Computed values

## orthorhombic CuPt2NiAl4 (space group Cmmm, no. 65)
DFT-r2SCAN results
average volume per atom: 13 A^3/atom

## orthorhombic Cs2AuBi (space group Cmcm, no. 63)
DFT-PBEsol results
theoretical band gap: 0.9 eV

## rhombohedral SnGe3Si10 (space group R3m, no. 160), -1% equibiaxial strain in (0001)
DFT-r2SCAN results
strain perpendicular to the (0001) plane: 0.429 %

## triclinic Cu2ZnBr2I2 (space group P1, no. 1)
DFT-r2SCAN results
remark: without LO-TO splitting
ω_max(Γ): 195 cm⁻¹

## orthorhombic Hf4TiMo (space group Amm2, no. 38), under 8 GPa
DFT-PBEsol results
density of states N(E) averaged over approximately EF ± 0.2 eV: 1.287 states/eV per atom

## Cs2HgSnS4 (space group C2)
MACE-MPA-0 (machine-learned potential) results
K0: 18 GPa

## monoclinic MnFe2PtNi2 (space group C2/m, no. 12)
DFT (LDA) results
remark: doubtful: it includes the strain energy of another functional's geometry
E_f: 0.0 eV atom⁻¹

## MgCdPb2O4 (space group Pmm2), on the lattice of MgCdSn2O4
TASK results
theoretical band gap: 1.7 eV

## Ti5Al2C3 MAX phase, +2% uniaxial strain parallel to [11-20]
DFT-r2SCAN results
c: 48.35 angstrom
density: 4.107 g/cm³
mean nearest-neighbour (NN) spacing: 2.252 angstrom
shortest C–neighbor distance in the first coordination shell: 2.064 angstrom
d_max from C to its first coordination shell: 2.211 angstrom
mean ε_trans: -0.355 %
measured: unstrained Ti5Al2C3 (R-3m): a = 3.064, c = 48.23 Å (powder, X-ray diffraction)

## rhombohedral TiBi2AlO6 (space group R3, no. 146)
BEEF-vdW results
theoretical band gap: 0.0 eV

## orthorhombic NbWCu2Rh2 (space group Imm2, no. 44)
SevenNet-l3i5 (machine-learned potential) results
remark: without LO-TO splitting
ω_max(Γ): 348 cm⁻¹

## hexagonal ZnWN2 (space group P63mc, no. 186), under 10 GPa
MACE-MPA-0 (machine-learned potential) results
average volume per atom: 10 A^3/atom

## tetragonal SrIr4P3 (space group P4/mmm, no. 123)
rSCAN results
density of states N(E) averaged over approximately EF ± 0.2 eV: 0.328 states/eV per atom

## rhombohedral Sb2In2Se3Te3 (space group R3m, no. 160)
MACE-MPA-0+D3(BJ) (machine-learned potential) results
elastic tensor component C44: 14.81 GPa
ν_VRH: 0.301

## monoclinic Ni3In2Te2 (space group C2/m, no. 12), +0.5% equibiaxial strain in (100)
PET-OMAD-S (machine-learned potential) results
average volume per atom: 19 A^3/atom

## Ga6O (space group R-3m)
DFT-r2SCAN results
lowest q = 0 optical phonon frequency ν_opt (minus sign if imaginary): 59.80 cm⁻¹

## triclinic bismuth niobate (BiNbO4) (space group P-1, no. 2), +0.5% equibiaxial strain in (010)
DFT-PBEsol results
average volume per atom: 14 A^3/atom
measured: unstrained BiNbO4 (P-1): volume 13.55 Å³/atom (diffraction)

## BaSbH (space group P1), +3% biaxial strain in the (010) plane, other dimensions held
DFT-r2SCAN results
directional harmonic mean hole mass ⟨1/mh*⟩⁻¹: 0.608 m_e

## trigonal InAlWO6 (space group P-31c, no. 163)
PBE0 results
theoretical direct band gap: 5.054 eV

## MoCl6 (space group P-31m), at 1 GPa
mBJ results
electron band mass: 1.48 m_e

## Cd2SiO4 (space group I4/mmm), on the lattice of Ca2SiO4
DFT-HSE06 results
theoretical direct band gap: 3.485 eV

## C10H6B2F4N4 (space group C2/m), at 6 GPa
r2SCAN+rVV10 results
theoretical direct band gap: 3.853 eV

## CoB (space group Pnma), +0.75% biaxial strain in the (100) plane
DFT-r2SCAN results
lattice parameter a: 5.076 angstrom
b-axis lattice constant: 3.067 angstrom
c: 3.915 angstrom
density: 7.600 g/cm³
mean nearest-neighbour (NN) spacing: 1.955 angstrom
shortest B–neighbor distance in the first coordination shell: 1.849 angstrom
measured: CoB (Pnma): a = 5.25, b = 3.042, c = 3.956 Å (powder X-ray diffraction, on the paper's own axes); unstrained CoB (orthorhombic, Pnma): density 7.25 g/cm³

## hexagonal Ni3Sb (space group P63/mmc, no. 194)
LDA+SOC results
density of states N(E) averaged over approximately EF ± 0.2 eV: 0.777 states/eV per atom